{"formula": "In3AlN4", "sg": "P3m1", "case": "(11-20) surface, 3.4 Å film", "xc": "PBEsol", "ionization energy [eV]": 5.62}
{"formula": "YPtBi", "sg": "F-43m", "case": "Co substituting for Pt, 1 in 8", "xc": "PBEsol", "remark": "doubtful", "substitutional energy [eV]": 1.80}
{"formula": "CdCl2", "sg": "R-3m, #166", "xc": "PBE+D3(BJ)", "average volume per atom [Å^3/atom]": 25.0, "experiment": "volume 24.94 Å³/atom (diffraction)"}
{"formula": "(010)-oriented ordered Hf0.5Ti0.5O2 surface", "sg": "Pc, #7", "case": "15.8 Å thick film", "xc": "HSE06", "ionization energy [eV]": 8.98}
{"formula": "(110)-oriented ZrTiCN surface", "sg": "P4/mmm, #123", "case": "9.0 Å thick film", "xc": "LDA", "near-Fermi-level density of states (DOS, window half-width ≈ 0.2 eV) [states/eV per atom]": 0.271}
{"formula": "CoFeB2", "case": "slab model of the (010) surface, ~8 Å thick, indexed on the ordered crystal's axes, outermost Fe replaced by Ni", "xc": "PBEsol", "E_vac − EF [eV]": 5.15}
{"formula": "HfTi2CN2", "sg": "P-3m1, #164", "case": "neutral vacant carbon site, vs. pure elements, 24 atoms/cell", "xc": "AM05", "remark": "doubtful: it includes the strain energy of another functional's geometry", "defect formation energy [eV]": 1.24}
{"formula": "InScO3", "sg": "R3c, #161", "xc": "r²SCAN", "unit-cell parameter a [Å]": 5.425, "lattice parameter c [Å]": 14.50, "mass per unit volume [g/cm³]": 5.601, "⟨dNN⟩ [Å]": 2.084, "shortest interatomic contact [Å]": 2.072}
{"formula": "PdPtSe2S2", "sg": "Pc, #7", "xc": "LDA", "remark": "doubtful: it includes the strain energy of another functional's geometry", "formation energy from the elements [eV per atom]": -0.32}
{"formula": "ordered Ge0.4Si0.6", "sg": "C2/m, #12", "case": "germanium-site indium (next to 3 Ge and 1 Si), on 1 of 12 sublattice sites", "xc": "SevenNet-0 (machine-learned potential)", "substitutional energy [eV]": 0.66}
{"formula": "ZrS2", "sg": "Pnma, #62", "xc": "r2SCAN+D3(BJ)-ATM", "theoretical energy band gap [eV]": 0.65, "experiment": "ZrS2 (C6, P-3m1): band gap 1.68 eV (indirect)"}
{"formula": "NbTiCN", "sg": "P3m1, #156", "xc": "PBEsol", "near-Fermi-level density of states (DOS, window half-width ≈ 0.2 eV) [states/eV per atom]": 0.733, "mean carrier speed at the Fermi energy [10⁵ m/s]": 2.474}
{"formula": "Ba2ZnSb2", "sg": "C2/c", "case": "Cd substituting for Zn, 1 in 6", "xc": "PBEsol", "unit-cell parameter a [Å]": 9.972, "lattice constant b [Å]": 14.08, "lattice parameter c [Å]": 6.947, "doped-site bond distance d_avg, averaged over the 4 nearest neighbours [Å]": 2.864, "change in average atomic volume [%]": 1.064}
{"formula": "(010)-oriented IrTaSi surface", "sg": "Pnma, #62", "case": "7.6 Å thick film", "xc": "PBEsol", "near-Fermi-level density of states (DOS, window half-width ≈ 0.2 eV) [states/eV per atom]": 0.671}
{"formula": "ordered YSc0.5In0.5N2", "sg": "R3m, #160", "case": "neutral vacant indium site, supercell of 32 atoms", "xc": "LDA", "remark": "doubtful", "total spin moment ms of the cell [μB]": 0.049, "max. atomic spin moment ms [μB]": 0.008}
{"formula": "(010)-oriented Ga2InP3 surface", "sg": "Imm2, #44", "case": "11.8 Å thick film", "xc": "HSE06@PBE", "theoretical energy band gap [eV]": 1.53}